Simulation summary

According to SevenNet-l3i5 (machine-learned potential), C15 NaPt2 (space group Fd-3m) has an energy of formation of -0.4 eV per atom.

According to MACE-MPA-0 (machine-learned potential), CoNiSi (space group Amm2) has an energy of formation of -0.4 eV per atom.

According to PBE+D3, mercury(II) phosphide (space group Pn-3m) has an energy of formation of 0.5 eV per atom.

According to LAK, Cd<sub>2</sub>Zn<sub>6</sub>S<sub>7</sub>Se (space group Cm) (remark: doubtful: it includes the strain energy of another functional's geometry) has an energy of formation of -1.0 eV per atom.

When PtCu3 (Pm-3m) is measured, the formation enthalpy is -43.2 kJ/mol. According to PBEsol, PtCu<sub>3</sub> (space group Pm-3m) (remark: doubtful: it includes the strain energy of another functional's geometry) has an energy of formation of -0.1 eV per atom.

At the MACE-MPA-0 (machine-learned potential) level, Ba<sub>3</sub>In<sub>2</sub>O<sub>3</sub>Se<sub>3</sub> (space group Imm2) shows an energy of formation of -1.7 eV per atom.

At the r²SCAN level, Li<sub>4</sub>YTaO<sub>6</sub> (space group C2) (remark: doubtful: it includes the strain energy of another functional's geometry) shows an energy of formation of -2.9 eV per atom.

According to PBE+D3(BJ), MoWS<sub>2</sub>Se<sub>2</sub> (space group P3m1) has an energy of formation of -0.8 eV per atom.